Simulation summary

InGa2As3 (Cmc21) was studied in HSE06, where its computed minimum direct band gap equals 0.905 eV.
Within HSE06, the rubidium vanadium oxide Rb<sub>3</sub>VO<sub>4</sub> (P-43m) is found to have a computed minimum direct band gap of 3.812 eV.
BaSnF4 (No. 123) was studied in HSE06, where its computed minimum direct band gap equals 5.392 eV and its hole effective mass (harmonic mean over directions) equals 1.752 m_0.
Mg2Hg2S3Se (R3m) (-1% biaxial strain in the (11-20) plane) was studied in HISS, where its computed minimum direct band gap equals 1.494 eV, its total energy per atom referenced to zero strain equals 1.432 meV per atom and its mean in-plane stress (negative in compression) equals -0.923 GPa.
Within HSE06, ordered Rb<sub>0.75</sub>K<sub>0.25</sub>I (Cmmm) is found to have a computed minimum direct band gap of 4.843 eV.
Within rSCAN, half-Heusler TiIrAs (F-43m) (external pressure of 2 GPa) is found to have a computed minimum direct band gap of 1.329 eV.
Within M06, ordered Zn<sub>0.4</sub>Cd<sub>0.6</sub>S<sub>0.2</sub>Se<sub>0.8</sub> (Imm2) (remark: doubtful: the k-mesh, or the interpolation on it, may be too coarse) is found to have a computed minimum direct band gap of 2.251 eV.
Within mTASK, the cesium indium ruthenium hydride CsInRuH<sub>6</sub> (P312) is found to have a computed minimum direct band gap of 3.612 eV.
Within PBEsol, AtCl3 (Cmc21) (+1.8% shear strain between [100] and [001]) is found to have a computed minimum direct band gap of 1.198 eV.
the aluminum tin oxide AlSnO<sub>3</sub> (P-31m) was studied in WC, where its computed minimum direct band gap equals 2.006 eV.
the strontium lead tin oxide SrPbSn<sub>2</sub>O<sub>6</sub> (Imm2) was studied in HSE06, where its computed minimum direct band gap equals 3.789 eV.
h-BN (P63/mmc) (at 8 GPa) was studied in r2SCAN0, where its computed minimum direct band gap equals 6.890 eV. In the lab, BN (hexagonal (h-BN), P63/mmc) shows a smallest direct gap of 6.45 eV (film, doped, 300 K, photocurrent excitation spectroscopy).
ordered Cd<sub>0.4</sub>Hg<sub>0.4</sub>Zn<sub>0.2</sub>Se (Cm) (+0.75% equibiaxial strain in (001)) was studied in LC-ωPBE, where its computed minimum direct band gap equals 5.359 eV, its total energy per atom referenced to zero strain equals 0.698 meV per atom and its mean in-plane stress (negative in compression) equals 0.564 GPa.
Cu<sub>2</sub>GaBTe<sub>4</sub> (I-4) was studied in r2SCAN, where its computed minimum direct band gap equals 1.222 eV.
SrGe2I6 (C2/m) was studied in DD-RSH-CAM, where its computed minimum direct band gap equals 3.518 eV.
ordered AgIn<sub>0.5</sub>Ga<sub>0.5</sub>S<sub>0.5</sub>Se<sub>1.5</sub> (P1) was studied in r2SCAN, where its computed minimum direct band gap equals 0.782 eV.
the barium aluminum niobium oxide Ba<sub>2</sub>AlNbO<sub>6</sub> (Pmmm) (in the Pb<sub>2</sub>AlNbO<sub>6</sub> lattice) was studied in M05-2X, where its computed minimum direct band gap equals 5.221 eV.
Within HSE06, SrTiP2O8 (C2/m) is found to have a computed minimum direct band gap of 4.351 eV.
the rubidium silver gold sulfide RbAg<sub>2</sub>AuS<sub>2</sub> (C2/m) (-0.8% equibiaxial strain in (010)) was studied in HSE06, where its computed minimum direct band gap equals 2.958 eV.
ZrHf<sub>2</sub>SSe<sub>5</sub> (P3m1) was studied in r2SCAN0, where its computed minimum direct band gap equals 2.587 eV.
Within r2SCANh, MgLaNS (P4/mmm) is found to have a computed minimum direct band gap of 1.285 eV.
Fr<sub>6</sub>H<sub>2</sub>BrCl<sub>3</sub> (Cm) (+3% equibiaxial strain in (100)) was studied in LDA, where its computed minimum direct band gap equals 2.343 eV.
CaGe<sub>4</sub>O<sub>9</sub> (C2) (+0.5% equibiaxial strain in (010)) was studied in SCAN+rVV10, where its computed minimum direct band gap equals 3.766 eV.
Within HSE06, CaHe2SnF6 (Fm-3m) is found to have a computed minimum direct band gap of 8.463 eV.